Benchmark for C5H5ClN2 (P21/c)

### Volume
| source | value | notes |
|---|---|---|
| r2SCAN+rVV10 | 10.55 Å³/atom | calculated |
| expt. | 11.51 Å³/atom | 296 K, diffraction |
| expt. | 10.39 Å³/atom | 100 K, diffraction |